TbPd₄Au₃ (space group No. 139) was studied in r2SCAN, where its formation energy equals -0.51 eV/atom.
Within r2SCAN, CuAu-ordered In₀.₅Ga₀.₅Sb (space group No. 115) is found to have a formation energy of -0.22 eV/atom.
Gd(NH₂)₃ (space group No. 176) was studied in r2SCAN+rVV10, where its formation energy equals -0.59 eV/atom.
Within r2SCAN, RbAuC₂ (space group No. 123) is found to have a formation energy of 0.13 eV/atom.
PbBeSiO₄ (space group No. 9) was studied in PBE, where its formation energy equals -2.33 eV/atom.
Within r2SCAN, AgIrF₆ (space group No. 132) is found to have a formation energy of -1.59 eV/atom.
Within r2SCAN, orthorhombic GdF₃ is found to have a formation energy of -4.41 eV/atom. Experiment gives GdF3 (Pnma) a formation enthalpy of -1699 kJ/mol (298.15 K, fluorine bomb calorimetry).
Cd₂SI₂ (space group No. 156) was studied in r2SCAN+D3, where its formation energy equals -0.65 eV/atom.
LuPdZn2 (space group F-43m) was studied in r2SCAN, where its formation energy equals -0.50 eV/atom.
OsP4 (space group C2221) was studied in r2SCAN, where its formation energy equals -0.43 eV/atom.
BiMn7O12 (space group Im-3) was studied in r2SCAN, where its formation energy equals -1.96 eV/atom.
Cu2B3S4 (space group C2/m) was studied in r2SCAN, where its formation energy equals -0.25 eV/atom.
ScRu₂Al (space group No. 225) was studied in r2SCAN, where its formation energy equals -0.60 eV/atom.
AgAu₄I₅ (space group No. 113) was studied in r2SCAN+rVV10, where its formation energy equals -0.07 eV/atom.
Ce₃Tl (space group No. 221) was studied in PBE, where its formation energy equals -0.13 eV/atom.
Within r2SCAN+U, Cs₄CoSiO₆ (space group No. 38) is found to have a formation energy of -1.94 eV/atom.
Within r2SCAN, LaIrTe (space group No. 216) is found to have a formation energy of -0.97 eV/atom.
Within r2SCANh, calcite LuBO₃ (space group No. 167) is found to have a formation energy of -3.35 eV/atom.
InAlN2 (space group Pmc21) was studied in r2SCAN, where its formation energy equals -0.83 eV/atom.
Within r2SCAN, Na₂Au₈Zn₉ (space group No. 166) is found to have a formation energy of -0.23 eV/atom.
Rb₂AlF₅ (space group No. 123) was studied in r2SCAN+rVV10, where its formation energy equals -3.55 eV/atom.
Within PBE, Li₂NiF₄ (space group No. 74) is found to have a formation energy of -2.42 eV/atom.
BeSnF₄ (space group No. 11) was studied in HSE06+D3, where its formation energy equals -2.83 eV/atom.
Co₂OCl₂ (space group No. 70) was studied in r2SCAN+U+rVV10, where its formation energy equals -1.03 eV/atom.